Computed values

Task: estimate the hybrid DFT (HSE06) result for Ga6Si5 [R-3c].
Answer: theoretical band gap 0.72 eV

Task: estimate the hybrid DFT (HSE06) result for NbS [Pm-3m].
Answer: theoretical band gap 0.00 eV

Task: estimate the HSE12 result for hexagonal zirconium monoxide (+1.6% uniaxial strain along [1-100]).
Answer: theoretical band gap 0.00 eV

Task: estimate the DD-r2SCANH result for tetragonal potassium azide (-3% uniaxial strain along [100], other dimensions held).
Answer: theoretical band gap 7.66 eV

Task: estimate the rSCAN result for Be4TeO3 [P-43m].
Answer: theoretical band gap 0.16 eV

Q: What does rVV10 give for Sn2PtS3Se3 [Cm] (+2% biaxial strain in the (001) plane)?
A: The theoretical band gap is 0.22 eV.

Task: estimate the DD-RSH-CAM result for Mg2AsN3 [Cmc21].
Answer: theoretical band gap 4.96 eV

Task: estimate the DFT-PBEsol result for LaRu2Sb2 [I4/mmm].
Answer: theoretical band gap 0.00 eV

Task: estimate the r2SCAN+rVV10 result for litharge (lead(II) oxide) (+0.8% uniaxial strain along [100]).
Answer: theoretical band gap 1.49 eV
In experiments on unstrained PbO (tetragonal alpha-PbO, P4/nmm), the band gap is 1.9 eV (optical measurement).

Q: What does hybrid DFT (HSE06) give for HfTi3Zn2 [P4mm]?
A: The theoretical band gap is 0.00 eV.

Q: What does r2SCAN0 give for orthorhombic SiSe2 [Ibam]?
A: The theoretical band gap is 3.60 eV.
Experiment gives SiSe2 (phase not stated) a band gap of 2.4 eV.

Task: estimate the DFT-PBEsol result for barium titanate [R-3].
Answer: theoretical band gap 3.58 eV
In experiments on BaTiO3 (P4mm), the band gap is 3.3 eV (n-type).